First-principles data

HSE06 gives O8Sb2ZnZr [P2, monoclinic] a calculated min. direct gap of 4.28 eV. r²SCAN+rVV10 gives KNa2TaTe4 [I-42m, tetragonal] a net spin moment of 0.00 Bohr magnetons per atom. r2SCAN gives the (210) surface of TiCoCuSn [F-43m] (remark: may be polar) a surface formation energy of 1.69 J/m2. PBE gives Ni2TeZr [Fm-3m, cubic] a volume of 16.4 Å³/atom. r2SCAN predicts that the (103) surface of LaIr2Al2 [P4/nmm] has a WF of 3.92 eV. PBEsol gives Tl impurity in Ir at 800 °C and +1.5 GPa (remark: positive pressure is hydrostatic tension) a binding energy between a solute atom and a vacancy of 0.615 eV, an impurity relaxation volume of 6.06 Å^3 and an attempt frequency ν_0 of 1.98 THz. r2SCAN gives Nd3CuAl5 [P2/m] a volume of 22.6 Å³/atom. VASP (PBEsol) predicts that GaSe, doped with 10^18 cm⁻³ Be, grown at 900 °C with anion share 0.75 has a log₁₀ of the valence-band hole concentration in cm⁻³ of 17.27, an acceptor depth of 0.115 eV, a log10 of the number of compensating elementary charges per cm³ of 17.49 and a chemical-potential supersaturation of -0.0949 eV. r2SCAN predicts that Cl4CuGa [P222, orthorhombic] has a calculated min. direct gap of 2.57 eV. r²SCAN+rVV10 predicts that zincblende MgSe has an E_f of -1.45 eV/atom. Experiment gives MgSe (NaCl type (B1), Fm-3m) a formation enthalpy of -272 kJ/mol, or -1.41 eV/atom (298 K). r2SCAN predicts that HfPt5 [P-62m, hexagonal] has a ρ_calc of 20.03 g/cm3, a signed distance to the hull of all other phases (positive above) of 85 meV/atom, an atomization energy per atom of 6.51 eV/atom and a DOS(E_F) of 0.53 per eV per atom. VASP (PBEsol) predicts that 10^20 cm⁻³ Ga-doped germanium grown at a temperature of 700 °C has a log₁₀ of the valence-band hole concentration in cm⁻³ of 20.00, an acceptor depth of 0.00790 eV and a chemical-potential supersaturation of -0.580 eV. HSE06 predicts that Ba4O9Ta2 [P-6, hexagonal] has a calculated min. direct gap of 4.89 eV. r2SCAN gives Ni2Pd4Pt3V [P2/m, monoclinic] a volume of 14.1 Å³/atom. HSE06 predicts that SrGeO3 [Pm-3m] has a calculated min. direct gap of 2.73 eV. In the lab, it shows a smallest direct gap of 3.5 eV (cubic perovskite). VASP (PBE, initial state) gives a surface of H–Si(NH)–CH2–Si–OCH3 dimers strained by +1.5% a N 1s XPS peak shift of -0.38 eV and a Si(2p) core-electron binding energy shift at the right atom of 0.54 eV. vdW-DF-cx predicts that IrTeI [P3m1] has a calculated electronic band gap of 0.37 eV. r2SCAN gives the (110) surface of Heusler Ni2ZrGa [Fm-3m] (no spin) a surface formation energy of 1.66 J/m2. HSE06 gives As2Cs3O7Y [P3m1, trigonal] a calculated electronic band gap of 5.13 eV. r²SCAN+rVV10 gives BiLaOSe2 [P4/nmm, tetragonal] an E_f of -1.94 eV/atom. r²SCAN+rVV10 gives AsS2 [Pm, monoclinic] a net spin moment of 0.00 Bohr magnetons per atom. r2SCAN gives Ag2O5Si2 [Ccc2, orthorhombic] a volume of 14.5 Å³/atom. r²SCAN+rVV10 gives CsCu2NbTe4 [Ama2, orthorhombic] a net spin moment of 0.00 Bohr magnetons per atom. HSE06 predicts that orthorhombic InS [Pnnm, orthorhombic] has a calculated electronic band gap of 1.80 eV. As measured, it has a band gap of 2.11 eV (orthorhombic, single crystal, 10 K, optical absorption).